Calculated properties

HSE06 hybrid DFT predicts that Nb6MoRh (Cmmm) has a formation enthalpy of -0.23 eV atom⁻¹.
MACE-MPA-0 (machine-learned potential) predicts that the cobalt gallium germanide Co2GaGe (Fm-3m) ((001) in-plane biaxial strain of +4.5%) has an E_strain of 25.80 meV/atom and a half-trace of the in-plane stress tensor (compression negative) of 7.885 GPa.
PBEsol+SOC predicts that CoCuPd8 (Cmmm) (at 9 GPa) has a net magnetization of 0.39 μB per atom.
PET-OMAD-S (machine-learned potential) gives Y2Sc2As3S (Cmmm) an incompressibility of 87 GPa.
vdW-DF3-opt2 gives rock-salt HfN (Fm-3m) (sheared by +5.4% between the [001] and [110] axes) (remark: without LO-TO splitting) a highest Γ-point phonon frequency of 496 cm^-1.
r2SCAN meta-GGA predicts that the tin lead selenide Sn2Pb3Se6 (C2) has a formation enthalpy of -0.53 eV atom⁻¹.
HSE06 hybrid DFT gives β-Ti3Au an atomic volume of 16.3 Å³/atom. Experiment gives it a volume of 16.54 Å³/atom (diffraction).
PBEsol+DMFT gives Pd7Zn intermetallic (Fm-3m) a largest long-lived d-shell local moment in the paramagnetic state of 0.090 μ_B, a highest instantaneous on-site magnetic moment of the d electrons of 0.681 μ_B and a ratio of the quasiparticle effective mass to the band mass of 1.178.